formula & symmetry & system & theory & result & experiment \\
\hline
C54 TiSi₂ & - & - & DFT (PBE) & mean atomic volume 14.2 A^3/atom & volume 14.14 Å³/atom (diffraction) \\
LiLaAg2 & P4/mmm & - & DFT (PBEsol) & D(E) averaged from about 0.4 eV below to about 0.4 eV above E_F 0.607 states/eV per atom & - \\
ordered Si₀.₅Sn₀.₅ & #40 & neutral Hᵢ, supercell size: 48 atoms & revTPSS & D(E) averaged from about 0.4 eV below to about 0.4 eV above E_F 0.374 states/eV per atom & - \\
Ti2NbN3 & C2/m & (100) surface, 19.4 Å film & DFT (PBEsol) & electron work function 3.16 eV & - \\